Task: estimate the DFT (r2SCAN) result for TaMnSb2 (space group P-3m1).
Answer: enthalpy of formation -0.07 eV per atom

Task: estimate the DFT-PBE result for rhombohedral perovskite LaMnO3.
Answer: enthalpy of formation -2.61 eV per atom
In the lab, LaMnO3 (Pnma) shows a formation enthalpy of -1425 kJ/mol (298.15 K, experimental standard enthalpy).

Task: estimate the DFT (r2SCAN) result for K4CuO4 (space group I-42m).
Answer: enthalpy of formation -1.05 eV per atom

Task: estimate the DFT-PBE result for LaPtSn (space group P63/mmc).
Answer: enthalpy of formation -0.98 eV per atom

Q: What does DFT (r2SCAN) give for CaMgO2 (space group R-3m)?
A: The enthalpy of formation is -3.00 eV per atom.

Task: estimate the DFT-PBE result for ordered AgTe0.5Se0.5 (space group P212121).
Answer: enthalpy of formation -0.04 eV per atom

Q: What does DFT (r2SCAN) give for ordered Zr0.75Ti0.25O2 (space group I-42m)?
A: The enthalpy of formation is -3.62 eV per atom.

Q: What does DFT (r2SCAN) give for PdPtBe2 (space group P4/mmm)?
A: The enthalpy of formation is -0.68 eV per atom.

Q: What does r2SCAN+rVV10 give for monoclinic CsSnCl3?
A: The enthalpy of formation is -1.72 eV per atom.

Task: estimate the DFT-PBE result for HfVAl (space group Cmcm).
Answer: enthalpy of formation -0.28 eV per atom

Task: estimate the DFT (r2SCAN) result for W3Ru4B3 (space group P63mc).
Answer: enthalpy of formation -0.23 eV per atom

Q: What does DFT-PBE give for pyrite-type CdS2 (space group Pa-3)?
A: The enthalpy of formation is -0.34 eV per atom.

Task: estimate the DFT (r2SCAN) result for Na2SiSe3 (space group C2/m).
Answer: enthalpy of formation -0.84 eV per atom

Q: What does DFT (r2SCAN) give for Li3OsO4 (space group C2/c)?
A: The enthalpy of formation is -1.79 eV per atom.

Task: estimate the DFT (r2SCAN) result for Mg2TiH6 (space group Immm).
Answer: enthalpy of formation -0.32 eV per atom

Q: What does r2SCAN+rVV10 give for Cs2MgPdF6 (space group I4/mmm)?
A: The enthalpy of formation is -2.83 eV per atom.

Q: What does DFT (r2SCAN) give for Zr5Ti4Be12Te3 (space group P-62m)?
A: The enthalpy of formation is -0.38 eV per atom.

Task: estimate the r2SCAN+U result for Ba3W2Mo2O12 (space group P-4m2).
Answer: enthalpy of formation -2.62 eV per atom

Task: estimate the HSEsol result for Cs2AgInBr6 (space group P4/mmm).
Answer: enthalpy of formation -1.29 eV per atom

Task: estimate the HSE06+D3 result for Cu2PdI4 (space group I4/m).
Answer: enthalpy of formation -0.22 eV per atom

Task: estimate the r2SCAN+rVV10 result for PbMg2Se3 (space group P-3m1).
Answer: enthalpy of formation -1.17 eV per atom

Task: estimate the DFT-PBE result for BaPd2Si2 (space group I4/mmm).
Answer: enthalpy of formation -0.66 eV per atom

Q: What does hybrid DFT (HSE06) give for LuY2O4F (space group C2/m)?
A: The enthalpy of formation is -3.75 eV per atom.

Task: estimate the r2SCAN+U result for MnPdAc2O6 (space group R-3).
Answer: enthalpy of formation -2.62 eV per atom

Task: estimate the DFT-PBE result for Li2MgMnF6 (space group R3).
Answer: enthalpy of formation -2.92 eV per atom

Task: estimate the r2SCAN+rVV10 result for K2NaAlP2 (space group Ibam).
Answer: enthalpy of formation -0.71 eV per atom

Q: What does DFT (r2SCAN) give for ThSnTe (space group P4/nmm)?
A: The enthalpy of formation is -1.13 eV per atom.

Task: estimate the r2SCAN+rVV10 result for GaBr (space group Fm-3m).
Answer: enthalpy of formation -0.46 eV per atom

Q: What does DFT-PBE give for Ta5MoB4 (space group P4/m)?
A: The enthalpy of formation is -0.70 eV per atom.

Task: estimate the r2SCAN+U+rVV10 result for CoV2Cl6 (space group Pnn2).
Answer: enthalpy of formation -1.37 eV per atom

Q: What does r2SCAN+rVV10 give for Sc2O(OH)2Br2·H2O (space group P-1)?
A: The enthalpy of formation is -2.07 eV per atom.

Task: estimate the DFT-PBE result for GdNi (space group Pm-3m).
Answer: enthalpy of formation -0.34 eV per atom
Experimentally, GdNi (Cmcm) has a formation enthalpy of -60 kJ/mol (298 K, high temperature calorimetry).